First-principles data

As measured, LaCrGe3 (P63/mmc) has a = 6.169, c = 5.752 Å (hexagonal perovskite, 5 K, neutron powder diffraction). According to PBE, LaCrGe3 (space group P6_3/mmc) has an a-axis length of 6.211 Å, a cell length c of 5.756 Å, a ρ of 7.060 g/cc, an average distance from each atom to its closest neighbor of 2.634 Å, a minimum first-shell distance around Cr of 2.513 Å and a longest Cr bond length in the first coordination shell of 2.513 Å. According to PBEsol, Bi3As5 (space group R3m) (at 1 GPa) has an a-axis length of 8.190 Å, a cell length c of 10.59 Å, a ρ of 8.114 g/cc, an average distance from each atom to its closest neighbor of 2.663 Å, a minimum first-shell distance around Bi of 2.797 Å and a longest Bi bond length in the first coordination shell of 3.118 Å. Experimentally, LaIr2 (Fd-3m) has a = 7.686 Å (C15 Cu2Mg type). At the PBE level, LaIr2 (space group Fd-3m) shows an a-axis length of 7.736 Å, a ρ of 15.02 g/cc, an average distance from each atom to its closest neighbor of 2.892 Å, a minimum first-shell distance around Ir of 2.735 Å and a longest Ir bond length in the first coordination shell of 2.735 Å. According to PBE, TiMo3N4 (space group P-6m2) (+0.75% (0001) biaxial strain) has an a-axis length of 2.878 Å, a cell length c of 11.29 Å, a ρ of 8.033 g/cc, an average distance from each atom to its closest neighbor of 2.157 Å, a minimum first-shell distance around Ti of 2.166 Å and a longest Ti bond length in the first coordination shell of 2.166 Å. According to PBEsol, MgZn2In2O6 (space group R3m) (+1.6% (0001) biaxial strain) has an a-axis length of 3.475 Å, a cell length c of 41.07 Å, a ρ of 5.577 g/cc, an average distance from each atom to its closest neighbor of 2.009 Å, a minimum first-shell distance around Zn of 1.941 Å and a longest Zn bond length in the first coordination shell of 2.075 Å. At the PBE level, NbCr2Si6 (space group C222) (-1% (001) biaxial strain) shows an a-axis length of 4.563 Å, a b-axis length of 7.804 Å, a cell length c of 6.458 Å, a ρ of 5.277 g/cc, an average distance from each atom to its closest neighbor of 2.485 Å and a minimum first-shell distance around Cr of 2.453 Å. According to rev-vdW-DF2, SnGeSSe (space group Pmc2_1) has an a-axis length of 3.914 Å, a b-axis length of 4.494 Å, a cell length c of 10.99 Å, a ρ of 5.195 g/cc, an average distance from each atom to its closest neighbor of 2.574 Å and a minimum first-shell distance around Ge of 2.508 Å. According to PBEsol, CoRuNi2Ge4 (space group Pm) (-2.4% uniaxial strain along [010]) has an a-axis length of 5.610 Å, a b-axis length of 3.097 Å, a cell length c of 6.121 Å, a ρ of 8.867 g/cc, an average distance from each atom to its closest neighbor of 2.357 Å and a minimum first-shell distance around Co of 2.354 Å.